Simulation summary

the Wannier-Mott model (on r2SCAN's masses and permittivity) predicts that trigonal Rb<sub>2</sub>PtC<sub>2</sub> [P-3m1, No. 164] has a calculated exciton binding energy included in the optical gap of 0.15 eV. r2SCAN predicts that hexagonal Mn<sub>4</sub>WN<sub>5</sub> [P6<sub>3</sub>/mmc, No. 194] has a ΔE<sub>f</sub> of -0.6 eV atom⁻¹. PBE predicts that spinel MgIn2O4 [Fd-3m] has a mass density of 5.70 g/cc, a formation energy with respect to competing phases of 26 meV atom⁻¹ and a cohesive energy of the solid of 4.51 eV atom⁻¹. r2SCAN predicts that LiNiCl3 [R3c] has a V/N of 18 Å^3/atom. PBEsol+DMFT at 600 K, paramagnetic predicts that monoclinic chromium(II) bromide [C2/m, No. 12] (double counting: following, kelvin: 600) has a paramagnetic bandgap E<sub>g</sub> calculated with DMFT of 1.6 eV, a max. long-lived local moment m<sub>z</sub> (DMFT, PM phase) of 4.0 Bohr magnetons and a highest DMFT-calculated instantaneous local moment along the quantization axis of 4.06 Bohr magnetons. r2SCAN predicts that rhombohedral lithium thiophosphate [R3c, No. 161] has a magnetic moment of 0.0 μB per atom. HSE06 gives tetragonal Cs<sub>3</sub>Tl<sub>2</sub>Cl<sub>5</sub> [P4/mmm, No. 123] a calculated lowest direct bandgap of 4.02 eV. r2SCAN predicts that rhombohedral Li<sub>7</sub>Nd<sub>2</sub>Te<sub>6</sub> [R3m, No. 160] has a mass density of 4.51 g/cc, a formation energy with respect to competing phases of 34 meV atom⁻¹ and a N(E<sub>F</sub>) of 0.13 per eV per atom. When NaInSi2O6 (C2/c) is measured, the volume is 11.59 Å³/atom (diffraction). the RPA on the volume (on PBEsol's orbitals) gives NaInSi<sub>2</sub>O<sub>6</sub> clinopyroxene a RPA equilibrium volume of 11.64 Å^3/atom. r2SCAN predicts that tetragonal NiAlSi [I4/mmm, No. 139] (no spin) has a ΔE<sub>f</sub> of -0.4 eV atom⁻¹. r2SCAN predicts that BaZrS3 [Cmc21] has a magnetic moment of 0.0 μB per atom. r2SCAN gives cubic GdAu<sub>2</sub>Sn [Fm-3m, No. 225] a mass density of 12.77 g/cc, a formation energy with respect to competing phases of 35 meV atom⁻¹, a cohesive energy of the solid of 4.21 eV atom⁻¹ and a N(E<sub>F</sub>) of 0.33 per eV per atom. PBE gives triclinic Cs<sub>6</sub>Rb<sub>3</sub>GdTe<sub>6</sub> [P1, No. 1] a V/N of 61 Å^3/atom. r2SCAN+U+rVV10 gives trigonal MgTiSeCl<sub>3</sub> [P3m1, No. 156] a ΔE<sub>f</sub> of -1.8 eV atom⁻¹. r2SCAN+D3 gives monoclinic MgHAsO<sub>4</sub> [P2<sub>1</sub>/c, No. 14] a magnetic moment of 0.0 μB per atom. r2SCAN predicts that orthorhombic PtRuTe<sub>4</sub> [Pmn2<sub>1</sub>, No. 31] has a ΔE<sub>f</sub> of -0.3 eV atom⁻¹. In the lab, FeBO3 (R-3c) shows a volume of 8.95 Å³/atom (diffraction). PBE predicts that calcite-type FeBO3 [R-3c] has a V/N of 9 Å^3/atom. rev-vdW-DF2 predicts that rhombohedral rubidium germanium chloride [R3c, No. 161] has a ΔE<sub>f</sub> of -1.5 eV atom⁻¹. vdW-DF-cx predicts that monoclinic Si(BO<sub>3</sub>)Cl [Pc, No. 7] has a magnetic moment of 0.0 μB per atom. r2SCAN+U gives orthorhombic manganese cobaltite [Imma, No. 74] a V/N of 10 Å^3/atom. PBE gives triclinic K<sub>3</sub>Fe<sub>2</sub>O<sub>3</sub>(PO<sub>4</sub>) [P1, No. 1] a V/N of 17 Å^3/atom. r2SCAN gives CaZn(CN)4 [P4/nbm] a V/N of 16 Å^3/atom. Measurements on AgNbO3 (Pbcm) find a volume of 12.15 Å³/atom (292 K, diffraction). r2SCAN gives orthorhombic silver niobate [Cmcm, No. 63] a V/N of 12 Å^3/atom. an optimally tuned hybrid (PBE-based, with a spin-orbit correction) predicts that tetragonal AcCuCl<sub>4</sub> [I4<sub>1</sub>/a, No. 88] has an excess of the minimum direct energy gap over E<sub>g</sub> as predicted by the optimally tuned hybrid of 0.07 eV. r2SCAN+rVV10 gives rhombohedral Cs<sub>3</sub>Sb<sub>7</sub> [R3c, No. 161] a magnetic moment of 0.0 μB per atom. r2SCAN gives LiMn3S4 [I-42m] a mass density of 3.02 g/cc, a formation energy with respect to competing phases of 60 meV atom⁻¹, a cohesive energy of the solid of 3.97 eV atom⁻¹ and a N(E<sub>F</sub>) of 0.27 per eV per atom. When LuSF (hexagonal β, P63/mmc) is measured, the density is 6.73 g/cm³ (X-ray density). PBE gives rhombohedral LuSF [R-3m, No. 166] a mass density of 6.66 g/cc, a formation energy with respect to competing phases of 29 meV atom⁻¹ and a cohesive energy of the solid of 5.68 eV atom⁻¹. r2SCAN+U+rVV10 predicts that monoclinic KNaMn<sub>2</sub>O<sub>4</sub> [P2<sub>1</sub>, No. 4] has a calculated lowest direct bandgap of 1.96 eV. PBE gives orthorhombic HfPtAl [Pnma, No. 62] a magnetic moment of 0.0 μB per atom. r2SCAN gives Na2AgZnF6 [P21/c] a ΔE<sub>f</sub> of -2.4 eV atom⁻¹. PBE gives cubic silicon monotelluride [Fm-3m, No. 225] a V/N of 24 Å^3/atom. In experiments on BaFeO3 (cubic perovskite, Pm-3m), the saturation moment per atom is 0.7 μB (powder, in a saturating field, magnetisation). r2SCAN+U predicts that BaFeO3 [C2/m] has a maximum local magnetic moment of 1.80 Bohr magnetons, a saturation magnetization of 0.00 T and an energy of the lowest non-ferromagnetic order relative to the ferromagnetic state of -12 meV per magnetic atom.